Cd2Sn2SiO8 (C2/m) (at 7.5 GPa) was studied in BEEF-vdW, where its calculated direct band gap equals 1.248 eV. Within PBEsol, Ta₇Ir (#229) is found to have a volume per atom of 17.0 Å³/atom. CuHgTlTe3 (Cm) was studied in r²SCAN+SOC, where its calculated Eg equals 0.00 eV. K₂Au₄AsP (#5) (C2-type ordering) was studied in PBEsol, where its formation energy per atom equals -0.25 eV per atom. LaAuSnS₃ (#63) was studied in r²SCAN, where its harmonic mean of the directional hole effective masses equals 0.570 mₑ. NaPrRuH₆ (#131) was studied in PBEsol, where its formation energy per atom equals -0.48 eV per atom. Ti2MnPt2CuAl2 (P-4m2) was studied in PBEsol, where its length of lattice vector a equals 4.256 Å, its unit-cell parameter c equals 6.080 Å, its ρ equals 9.924 g/cc and its mean nearest-neighbour distance equals 2.604 Å. Within BEEF-vdW, Hf₂ZrNi₄Ge₂Si₂ (#71) is found to have a density of states within about 0.4 eV of the Fermi energy of 0.395 states/eV per atom. SnBr₂ (#62) (+3% strain along the [001] axis, no transverse cell relaxation) was studied in rev-vdW-DF2, where its effective mass of electrons equals 0.55 mₑ. Within r²SCAN, Y₃O₄At (#123) is found to have a volume per atom of 18.4 Å³/atom. TiCo₆Pt₅ (#65) was studied in rVV10 (remark: doubtful: it includes the strain energy of another functional's geometry), where its formation energy per atom equals -0.17 eV per atom. Within LDA, LuInTe₃ (#36) (remark: doubtful: it includes the strain energy of another functional's geometry) is found to have a formation energy per atom of -0.73 eV per atom. PdTi₂Te₄ (#12) was studied in PET-OMat-S (machine-learned potential), where its volume per atom equals 24.2 Å³/atom. Co₄Fe₃Ni (#115) (pressurized to 6 GPa) was studied in LDA (remark: doubtful), where its density of states within about 0.2 eV of the Fermi energy equals 1.675 states/eV per atom, its spin polarisation of the electronic states near the Fermi level equals 4.01 %, its highest spin moment of any atom equals 1.436 Bohr magnetons, its magnetocrystalline anisotropy energy (positive for an easy axis) equals -0.011 meV atom⁻¹, its magnetocrystalline anisotropy energy per unit volume (positive values favor an easy axis) equals -0.176 MJ/m³ and its orbital magnetic moment of the most magnetic element equals 0.044 Bohr magnetons. Within PBEsol, Ba₂TiMoO₆ (#225) is found to have a density of states within about 0.2 eV of the Fermi energy of 0.324 states/eV per atom, a modulus of rigidity (Hill average) of 107.9 GPa, a VRH Young's modulus of 271.3 GPa, an elastic stiffness constant C11 of 335.5 GPa, an elastic stiffness constant C12 of 111.1 GPa and an elastic stiffness constant C44 of 105.2 GPa. In3Ga4AlAs8 (Pm) (+1% biaxial strain in the (010) plane) was studied in PBEsol, where its calculated Eg equals 0.00 eV. Cs₃ScF₆ (#225) was studied in mTASK (remark: doubtful), where its effective mass of electrons equals 6.09 mₑ. La₃Cu₂Sn₄ (#12) ((100)-plane biaxial strain: +1%) was studied in r²SCAN, where its length of lattice vector a equals 11.85 Å, its cell parameter along the b axis equals 4.622 Å, its unit-cell parameter c equals 9.095 Å, its ρ equals 6.944 g/cc, its mean nearest-neighbour distance equals 2.793 Å and its smallest first-neighbour distance of lanthanum equals 3.251 Å. Within HSE06, scheelite LuNbO₄ (+2.4% biaxial strain parallel to (001), zero out-of-plane strain) (remark: doubtful) is found to have a harmonic mean of the directional hole effective masses of 2.182 mₑ. Within r²SCAN, KZnInCl₆ (#149) is found to have a bulk elastic modulus of 21 GPa. Within HSE06+D3, C8H8N2Se2 (C2/c) (at 3 GPa) is found to have a calculated direct band gap of 1.878 eV. Within mBJ, perovskite MgGeO₃ (#62) is found to have a calculated direct band gap of 4.808 eV. Measurements on MgGeO3 (Pbca) find an optical gap of 5.68 eV (polycrystal, 295 K, diffuse reflectance). Within revTPSS, MgLa₂CrO₆ (#148) ((0001)-plane biaxial strain: +1.6%) is found to have a density of states within about 0.2 eV of the Fermi energy of 0.515 states/eV per atom, a spin polarisation of the electronic states near the Fermi level of 100 %, a highest spin moment of any atom of 1.936 Bohr magnetons, a strain energy per atom of 5.694 meV atom⁻¹ and a mean in-plane stress σ∥ (positive = tensile) of 5.008 GPa. Hf2PdS6 (P-1) was studied in SCAN0, where its calculated Eg equals 2.44 eV.